formula, space group, case, functional, remark, theoretical smallest direct gap [eV], experiment
Cd2ZnSeTe2, "P3m1, No. 156", (0001)-plane biaxial strain: -0.75%, HSE06@PBE, -, 1.122, -
Cu4In3GaO8, C2/m, -, DFT (LDA), -, 0.525, -
LiInS2, P3m1, -, DFT-PBEsol, -, 0.642, LiInS2 (Pna21): band gap 3.56 eV (298 K)
LiCaP, "P-62m, No. 189", "(0001) biaxial strain, ε∥ = +2%, ε⊥ = 0", DFT-PBEsol, -, 1.320, -
Na2PdC2, "P-3m1, No. 164", (0001)-plane biaxial strain: -1%, HSE06@PBE, -, 1.732, "unstrained Na2PdC2 (P-3m1): smallest direct gap 2.09 eV (powder, diffuse reflectance)"
ordered GeSe0.375Te0.625, "Cm, No. 8", -, HSE06@PBE, -, 0.707, -
Li2TaNbO6, C2, -2.25% biaxial strain in the (001) plane, HSE06@PBE, -, 5.590, -
ordered Ge0.5Si0.5C, "P3m1, No. 156", -, GW (G₀W₀@PBEsol), -, 3.984, -
ordered ZnGe0.5Si0.5N2, "Pc, No. 7", (010)-plane biaxial strain: -1.5%, HSE06@PBE, -, 4.428, -
HfGeO4 (hafnium germanate), "I4_1/a, No. 88", "uniaxially strained by +2.25% along [110], zero transverse strain", HSE06@PBE, -, 5.668, -
KLaTi2O6, "P4/mmm, No. 123", at the lattice parameters of KLaHf2O6, DFT-PBE, -, 1.811, -
B20 RuGe, -, -2% [110] uniaxial strain, DFT-PBEsol, doubtful: the gap is so narrow that the bands may be crossed or inverted, 0.170, "unstrained RuGe (B20 cubic, P213): band gap 0.15 eV (ceramic, electrical resistivity)"
InGaZnO4 (indium gallium zinc oxide), "R3m, No. 160", (0001)-plane biaxial strain: -1.2%, SCAN, -, 1.639, unstrained InGaZnO4 (R-3m): band gap 3.5 eV (single crystal)
YInN2, R-3m, -, RPBE, -, 1.649, -
B20 ruthenium monosilicide, -, -, PBE0@PBE, "doubtful: the step to a band edge, which was taken from another method's bands, may not hold here", 0.936, band gap 0.26 eV (electrical transport)
cubic perovskite lanthanum aluminum oxide, -, -, PBE+D3(BJ), -, 3.667, "LaAlO3 (perovskite, R-3c): band gap 5.6 eV"